| crystal | space group | case | method | remark | result | measured |
|---|---|---|---|---|---|---|
| SrFeO2 | P4/mmm | opposite spins on successive (100) layers | WC | - | average volume per atom 13.1 Å³ per atom | SrFeO2 (P4/mmm): volume = 13.84 Å³/atom (diffraction) |
| Si2CO6 | C2 | P = 2 GPa | HSE06@PBE | - | calculated bandgap 8.57 eV | - |
| La2TiFeO6 | P4/mmm | P = 5 GPa | DFT-PBEsol | - | lattice constant a 3.840 Å; c-axis lattice parameter 7.546 Å; volumetric mass density 7.127 g/cm³; nearest-neighbor distance averaged over all atoms 2.040 Å; avg. NN distance at the Fe site (6 neighbors) 1.903 Å | - |
| VNiSi | F-43m | - | AM05 | doubtful: it includes the strain energy of another functional's geometry | formation enthalpy -0.33 eV atom⁻¹ | - |
| RhCu3 | Cmmm | - | DFT-PBEsol | - | lowest optical phonon frequency at Γ (imaginary shown as negative) 88.26 1/cm | - |
| ordered InSe0.5S0.5 | P-6m2 | - | PBE+D3(BJ) | - | lattice constant a 3.960 Å; c-axis lattice parameter 16.36 Å; volumetric mass density 5.095 g/cm³; nearest-neighbor distance averaged over all atoms 2.598 Å | - |
| AlBAsSb | R3m | - | rev-vdW-DF2 | doubtful | average Fermi velocity 8.914 10⁵ m/s | - |
| CdZn4S4Se | R3m | - | DFT-PBEsol | - | average volume per atom 20.9 Å³ per atom | - |
| In2GaAlSb4 | P-4m2 | - | DFT-PBEsol | - | average volume per atom 31.6 Å³ per atom | - |
| rock-salt NbC | - | (001) plane strained biaxially by -0.8% | SevenNet-0 (machine-learned potential) | - | average volume per atom 11.3 Å³ per atom | unstrained NbC (Fm-3m): volume = 11.16 Å³/atom (diffraction) |
| RuFeIn2 | P4/mmm | P = 6 GPa | DFT-PBEsol | - | density of states within about 0.2 eV of the Fermi energy 1.163 states/eV per atom; average Fermi velocity 2.581 10⁵ m/s; spin polarization P close to the Fermi level -71.50 %; largest local magnetic moment (spin contribution) 2.053 Bohr magnetons | - |
| TiO2 | P6_222 | - | hybrid DFT (HSE06) | - | calculated min. direct gap 5.161 eV | TiO2 (anatase, I41/amd): smallest direct gap = 3.5 eV |
| ordered Sn0.5Ge0.25Si0.25 | Pmm2 | -0.75% [100] uniaxial strain | DFT-PBE | - | longest Si–neighbour distance in the first coordination sphere 2.632 Å; ⟨ε_⊥⟩ 0.173 % | - |
| chalcopyrite CuInTe2 | - | (110) plane strained biaxially by +2.25% | PET-MAD-S 1.6 (machine-learned potential) | - | average volume per atom 31.1 Å³ per atom | unstrained CuInTe2 (I-42d): volume = 29.33 Å³/atom (diffraction) |
| h-BN | P63/mmc | -1.6% uniaxial strain along [1-100] | DFT (LDA) | doubtful | reciprocal of the direction-averaged inverse hole effective mass 1.055 mₑ | - |
| epsilon-InSe | P-6m2 | (0001) plane strained biaxially by -1.6% | PET-OMAD-S+D3(BJ) (machine-learned potential) | - | total energy per atom referenced to zero strain 3.739 meV per atom; mean biaxial stress (tension positive) -1.394 GPa | - |
| ScLu2AlO6 | P-6m2 | - | MACE-MPA-0+D3(BJ) (machine-learned potential) | - | average volume per atom 12.1 Å³ per atom | - |
| K2TaNbO6 | P4/mmm | at 8 GPa | DFT-PBEsol | - | lattice constant a 3.939 Å; c-axis lattice parameter 7.878 Å; volumetric mass density 6.088 g/cm³; nearest-neighbor distance averaged over all atoms 2.130 Å; min. K–1NN distance 2.778 Å; longest K–neighbour distance in the first coordination sphere 2.792 Å | - |
| AgCrZrS4 | P2/m | - | SevenNet-l3i5 (machine-learned potential) | - | formation enthalpy -0.90 eV atom⁻¹ | - |
| CsKHCl | P4mm | +1.2% [001] uniaxial strain | DFT (r2SCAN) | doubtful | reciprocal of the direction-averaged inverse hole effective mass 1.165 mₑ | - |
| CdMgSSe | P3m1 | (11-20) plane strained biaxially by +1% | DFT-PBE | - | lattice constant a 4.236 Å; c-axis lattice parameter 13.83 Å; volumetric mass density 3.869 g/cm³; nearest-neighbor distance averaged over all atoms 2.570 Å; min. Cd–1NN distance 2.574 Å; longest Cd–neighbour distance in the first coordination sphere 2.643 Å | - |
| PbSi5C2Ge4 | Cm | - | PET-OMat-S (machine-learned potential) | - | lowest optical phonon frequency at Γ (imaginary shown as negative) 69.29 1/cm | - |
| Cd2Sn2GeO8 | C2/m | - | MACE-MPA-0 (machine-learned potential) | - | average volume per atom 14.3 Å³ per atom | - |
| ordered Hg0.25Cd0.75S | P3m1 | - | SevenNet-0 (machine-learned potential) | - | formation enthalpy -0.51 eV atom⁻¹ | - |
| chalcopyrite MgSiN2 | - | - | PBE+D3(BJ) | - | ΔE (vs. Pna21 phase) 26.52 meV per atom | - |
| MnCd2Zn3O6 | P3m1 | - | DFT-PBE | - | volumetric mass density 5.633 g/cm³; nearest-neighbor distance averaged over all atoms 2.037 Å; lattice constant a 3.408 Å; c-axis lattice parameter 16.76 Å; avg. NN distance at the Mn site (4 neighbors) 2.046 Å | - |
| HfSiC2 | P3m1 | shear strain of +2.25% between the [1-100] and [0001] directions | DFT-PBE | without LO-TO splitting | highest-frequency Γ mode without LO–TO splitting 804 1/cm | - |
| Ga4Al2P3As3 | Cm | +3% [010] uniaxial strain | DFT-PBE | - | reciprocal of the direction-averaged inverse hole effective mass 0.189 mₑ; total energy per atom referenced to zero strain 6.759 meV per atom; uniaxial stress (tension positive) 3.262 GPa | - |
| Sc2InAlO6 | R3 | - | DFT-PBE | - | average electron effective mass 0.46 mₑ | - |
| RuBiFe2O6 | R3 | - | PET-OMat-S (machine-learned potential) | - | c44 48.61 GPa; Poisson's ratio from the Hill-averaged bulk and shear moduli 0.354; longitudinal sound velocity v_l (polycrystalline) 5.448 km/s; polycrystalline transverse sound velocity 2.587 km/s; Debye temperature derived from elastic moduli 378.9 K | - |
| ordered Ga0.875Al0.125Sb | Pmm2 | - | PET-MAD-S 1.6 (machine-learned potential) | - | incompressibility 49 GPa | - |
| Ga2AlSb3 | P3m1 | - | PBE+D3(BJ) | - | average electron effective mass 0.03 mₑ | - |